We ran DFT-PBE on Ge$_2$BiSb$_3$S$_8$ (C222, No. 21) and found that its formation energy from the elements is -0.15 eV atom⁻¹.
When ZnSiP2 (P3m1) is calculated with DFT-PBEsol, the formation energy from the elements is -0.18 eV atom⁻¹. In experiments on ZnSiP2 (I-42d), the formation enthalpy is -123.9 kJ/mol.
We ran DFT (LDA) on ZrSiN2O (Cc) and found that its lowest zone-center optical phonon frequency (negative if imaginary) is 117.4 cm^-1.
We ran DFT-PBEsol on FePtNi6 (P4/mmm) (+1.5% biaxial strain in the (001) plane) and found that its cell parameter a is 3.603 angstrom, its c-axis lattice parameter is 6.938 angstrom, its ρ$_{calc}$ is 11.12 g/cm^3, its average nearest-neighbor distance is 2.473 angstrom, its shortest Pt–X distance (X in the first shell) is 2.548 angstrom and its maximum first-shell bond length around platinum is 2.555 angstrom.
We ran SCAN on La$_2$PdZn (P4/mmm, No. 123) and found that its theoretical E$_g$ is 0.00 eV.
We ran DFT-PBEsol on δ2-molybdenum mononitride and found that its volume per atom is 9.8 Å3/atom. Experimentally, MoN (P63mc) has a volume of 10.01 Å³/atom (diffraction).
When Ni$_3$Sn$_2$Bi$_2$ (Cm, No. 8) (+2% [100] uniaxial strain) is calculated with DFT-PBE, the volume per atom is 20.1 Å3/atom.
We ran DFT-PBE on rock-salt YN (Fm-3m) and found that its theoretical minimum direct band gap is 0.514 eV. When YN (Fm-3m) is measured, the smallest direct gap is 1.45 eV (powder, optical absorption edge).